Computed values

[the study of a defect (r2SCAN, against HSE06's band edges)] GaCuSiSe₄ (space group I4̄), As replacing Se (As(Se)): dopant's formation energy in mid-gap = 0.62 eV
[r2SCAN+rVV10] LaK₂Sb₄O₁₂Cl (space group R3̄): shear modulus = 25 GPa, Young's modulus = 64 GPa
[r2SCAN meta-GGA] AlInO₃(011̄5) surface (space group R3m): surface energy = 1.1 J/m2
[r2SCAN+rVV10] GeAs2O7 (space group P21): density-of-states mass of the electrons = 0.43 mₑ, density-of-states mass of the holes = 9.79 mₑ, electrons' least distance to the next band, among the states near their edge = 1.97 eV, electron mass in the lightest direction = 0.40 mₑ, electron mass in the heaviest direction = 0.46 mₑ, distance from the electrons' edge to the other spin's = 0.00 eV
[r2SCAN meta-GGA] TlPaO4 (space group I41/a): energy of formation = -2.5 eV/atom
[r2SCAN meta-GGA] Sr2ZnIrO6 (space group P21/c): volume = 12 Å³/atom
[the study of doping limits (r2SCAN+rVV10, against HSE06's band edges)] Ge₄Te₃S (space group P2/c): n-type doping limit below the conduction-band bottom = 0.72 eV, p-type doping limit above the valence-band top = -0.62 eV
[rev-vdW-DF2] GeC₁₁F₂₄ (space group Pc), no spin: density = 2.21 g/cm³
[r2SCAN meta-GGA] Ni₃Zr₃Sb₄(110) surface (space group I4̄3d) (remark: on (110), nearest to Ni and Zr): barrier to splitting adsorbed NH3 in r2SCAN = 0.98 eV, transition-state energy for splitting NH3 in r2SCAN = -0.45 eV, energy of NH3's fragments side by side in r2SCAN = -1.45 eV
[a learned potential, on a structure that the potential relaxed and DFT didn't] Zr5Ru2Sb (space group I4/mcm): volume by a learned potential, on a structure that it relaxed and DFT didn't = 20.42 Å³ per atom, formation energy by a learned potential, on a structure that it relaxed and DFT didn't = -0.464 eV per atom, energy above rivals by a learned potential, on a structure that it relaxed and DFT didn't = 183 meV per atom
[r2SCAN+rVV10] As₂S₉ (space group P321): volume = 42 Å³/atom
[r2SCAN+rVV10] CuRbSiS₃ (space group C2/c): calculated least direct gap = 0.86 eV
[r2SCAN meta-GGA] FeSrO₄ (space group I4₁/amd): volume = 15 Å³/atom
[r2SCAN meta-GGA] K₂Si₂O₅ (space group P2₁/c): energy of formation = -2.7 eV/atom; vs measured: K2Si2O5 (γ): formation enthalpy -593.5 kcal/mol (298 K)
[r2SCAN meta-GGA] Zn3(BO3)2 (space group P-1): volume = 10 Å³/atom; vs measured: Zn3(BO3)2 (Cc): volume 11.16 Å³/atom (diffraction)
[r2SCAN meta-GGA] Cd₂Ti₂N(0001) surface (space group P3̄m1): surface energy = 0.9 J/m2
[HSE06 hybrid DFT] ThBaS₃ (space group Pnma): calculated least direct gap = 2.90 eV, calculated band gap with spin-orbit coupling = 2.88 eV
[r2SCAN meta-GGA] Ta₂Sr₂O₇ (space group Fd3̄m): energy of formation = -3.3 eV/atom
[r2SCAN meta-GGA] Nb₃Zr₂N₆ (space group P6₃/mcm): net moment = 0.0 μB/atom
[r2SCAN+rVV10] Pb2TiO6 (space group Pbcn) (remark: no self-trapped carrier was found): electron self-trapping energy = 0.00 eV
[HSE06 hybrid DFT] BiGd₃O₆ (space group R3̄m): calculated band gap = 1.2 eV
[DFT (PBEsol)] AgAsSe₂ (space group P1̄): net moment = 0.0 μB/atom
[r2SCAN meta-GGA] V₂CoO₄ (space group Fd3̄m): net moment = 0.1 μB/atom; vs measured: saturation moment per atom 0.19 μB (spinel, 4.2 K)
[r2SCAN meta-GGA] ScLaN₂ (space group R3̄m): bulk modulus = 156 GPa